When HfSiC2 (space group P6_3mc, #186) (under 10 GPa) is calculated with GLLB-SC, the calculated band gap is 1.96 eV.

When cesium gold selenide (CsAu3Se2) (space group P-3m1, #164) is calculated with GW (G₀W₀@PBE), the calculated band gap is 2.04 eV.

When Nb4AlC3 MAX phase (uniaxially strained by -0.75% along [1-100]) is calculated with PBEsol, the calculated band gap is 0.00 eV. When unstrained Nb4AlC3 (Ti4AlN3 type, P63/mmc) is measured, the band gap is 0 eV (metallic, no gap).

We ran optB88-vdW on the Co-Pt-Ni-Al compound Co4PtNi2Al (space group R-3m, #166) and found that its calculated band gap is 0.00 eV.

When cubic zirconium nitride (ε_biax = -1.5% in the (001) plane) is calculated with r²SCAN, the calculated band gap is 0.00 eV. When unstrained ZrN (NaCl type, Fm-3m) is measured, the band gap is 0 eV (a metal, no gap).

We ran HSEsol on rock-salt yttrium nitride (space group Fm-3m, #225) and found that its calculated band gap is 1.06 eV. Experiment gives YN (Fm-3m) a band gap of 1.5 eV.

We ran LDA on wurtzite aluminum antimonide (ε_biax = -1.5% in the (10-10) plane) and found that its calculated band gap is 0.87 eV. As measured, unstrained AlSb (phase not stated) has a band gap of 1.6 eV (indirect, conduction minimum at X).

We ran PBE on the La-Fe-Zn compound LaFeZn2 (space group P4/mmm, #123) (remark: not the ground state) and found that its calculated band gap is 0.00 eV.

When indium disilicate (In2Si2O7) (space group Fd-3m, #227) (under 6 GPa) is calculated with HSE03, the calculated band gap is 3.62 eV.

When cubic rubidium hexaiodotellurate is calculated with PBE0@PBE, the calculated band gap is 2.52 eV. In experiments on Rb2TeI6 (P4/mnc), the optical gap is 1.46 eV (300 K, diffuse reflectance).

When WMo3S7Se (space group P3m1) (+1% biaxial strain in the (0001) plane) is calculated with GFN1-xTB (tight binding) (remark: doubtful: it relaxed to a cell whose proportions differ from the given one's by over 8%), the calculated band gap is 0.00 eV.

We ran PBE0 on Ge3Si5 (space group P3m1, #156) (remark: doubtful: the step to a band edge, which was taken from another method's bands, may not hold here) and found that its calculated band gap is 1.52 eV.

When tungsten aluminum nitride (WAlN2) (space group P3m1, #156) (ε_biax = +2.4% in the (0001) plane) is calculated with PBE, the calculated band gap is 0.00 eV.

When Hf2N2O (space group Cmc2_1, #36) is calculated with LDA, the calculated band gap is 3.20 eV.

When Cd2MgS2Se (space group P3m1, #156) is calculated with HSE06, the calculated band gap is 1.99 eV.

When Pb2AsTaO6 (space group Amm2, #38) is calculated with HSE06@PBE, the calculated band gap is 1.49 eV.

When wurtzite-derived β-copper gallium oxide (ε_biax = -0.5% in the (100) plane) is calculated with HSE06, the calculated band gap is 1.32 eV. Experiment gives unstrained CuGaO2 (Pna21) a band gap of 1.47 eV (powder, diffuse reflectance absorption edge).

When AlGa2N3 (space group Cmc21) (+1.2% uniaxial strain along [010]) is calculated with HSE06@PBE, the calculated band gap is 3.94 eV. Measurements on AlGa2N3 (alloy, P63mc) find a band gap of 4.09 eV (film, photoluminescence peak).

We ran HSE06@PBE on tetragonal zirconium oxysulfide (space group P4/nmm, #129) (+3% strain along [110], no Poisson relaxation) and found that its calculated band gap is 1.94 eV.

We ran PBE on Ba3B2As4 (space group P2_12_12_1, #19) and found that its calculated band gap is 1.34 eV.

We ran PBE+D3(BJ) on platinum tin niobium sulfide (PtSn2Nb2S10) (space group Cm, #8) (remark: doubtful: the gap is so narrow that the bands may be crossed or inverted) and found that its calculated band gap is 0.08 eV.

When tungsten molybdenum telluride (WMo3Te8) (space group Pmm2, #25) (ε_biax = -1% in the (010) plane) is calculated with PBE0@PBE, the calculated band gap is 1.76 eV.

We ran HSE06@PBE on InF3 (space group R-3c) and found that its calculated band gap is 6.30 eV. In the lab, InF3 (R-3c) shows a band gap of 8.2 eV.

We ran HSE06@PBE on rubidium trisulfide (Rb2S3) (space group Cmc2_1, #36) (+1% (100) biaxial strain, out-of-plane dimension fixed) and found that its calculated band gap is 2.33 eV.

We ran PBEsol on the Mn-Ru-Pt-Al compound MnRuPt4Al2 (space group R-3m, #166) (remark: doubtful) and found that its calculated band gap is 0.00 eV.

We ran PBE on In2PSb (space group P-4m2, #115) (under 3 GPa) and found that its calculated band gap is 0.00 eV.

When cubic lead titanate (space group Pm-3m, #221) (relaxed from Pm-3m) is calculated with GW (G₀W₀@PBE), the calculated band gap is 2.83 eV.

We ran HSEsol on tin zirconium titanium oxide (Sn2ZrTiO6) (space group Amm2, #38) (remark: doubtful: the step to a band edge, which was taken from another method's bands, may not hold here) and found that its calculated band gap is 2.69 eV.

When GeMnO3 (space group R-3, #148) (with the lattice vectors of GeTiO3) is calculated with HSE06, the calculated band gap is 0.88 eV.

We ran r²SCAN on the Ni-Cu-Sn compound Ni2CuSn (space group Pm-3m, #221) and found that its calculated band gap is 0.00 eV.

We ran LDA on cadmium zinc sulfide (CdZnS2) (space group P-6m2, #187) (initial space group Amm2) and found that its calculated band gap is 0.41 eV.

When tantalum niobium oxide (TaNbO5) (space group P2/m, #10) is calculated with r²SCAN, the calculated band gap is 2.21 eV.